First-principles data

Br$_{4}$KSb (No. 13); r²SCAN+rVV10 with independent particles and HSE06's gap, at long wavelengths; long-wavelength birefringence in the independent-particle approximation 0.099; independent-particle refractive index in the long-wavelength limit 2.10
NiPdZn2 (I4/mmm); DFT (PBEsol); theoretical bandgap energy 0.00 eV
geikielite (MgTiO3) (R-3); DD-r²SCANH; DD-r²SCANH E$_{g}$(min. direct) − E$_{g}$(fundamental) 0.02 eV
half-Heusler AuMgSn; DFT (PBEsol); magnetization M 0.00 Bohr magnetons per atom
Ta$_{2}$W (No. 139); r2SCAN meta-GGA; volumetric mass density 17.53 g/cm^3; crystal binding energy relative to isolated atoms 8.04 eV per atom; DOS at E$_{F}$ 0.89 per eV per atom
BaCaTi2O6 (Amm2); r2SCAN meta-GGA; volumetric mass density 4.82 g/cm^3; decomposition energy ΔE$_{d}$ (compound minus competing phases) 31 meV/atom; crystal binding energy relative to isolated atoms 6.45 eV per atom
Li5Hg3 (P63/mcm); r²SCAN, from the optical spectrum; free-carrier plasma energy 5.38 eV
PrPtAs (P63/mmc); r²SCAN+rVV10 (remark: 4f levels left out); theoretical bandgap energy 0.00 eV
BHNSc$_{2}$ (No. 166); DFT (PBE); volumetric mass density 3.75 g/cm^3; decomposition energy ΔE$_{d}$ (compound minus competing phases) 21 meV/atom; crystal binding energy relative to isolated atoms 5.60 eV per atom; DOS at E$_{F}$ 0.32 per eV per atom
AuCs$_{2}$P (No. 63); r²SCAN+rVV10; ε(0) 12.8
NaO$_{8}$P$_{2}$Sb (No. 148); r2SCAN meta-GGA; volume per atom 12.9 A^3/atom
BaPtSb$_{2}$ (No. 63); r²SCAN+rVV10; volume per atom 27.8 A^3/atom
hafnium molybdate (No. 126); r2SCAN meta-GGA; formation energy -2.53 eV per atom
GeSbZr (No. 129); r²SCAN+rVV10; formation energy -0.68 eV per atom
ferrosoferric oxide (No. 76); r²SCAN+U; volume per atom 10.7 A^3/atom [measured: Fe3O4 (Fd-3m): volume = 10.58 Å³/atom (293 K, diffraction)]
SnGeSe2 (R3m); r2SCAN meta-GGA; theoretical bandgap energy 0.41 eV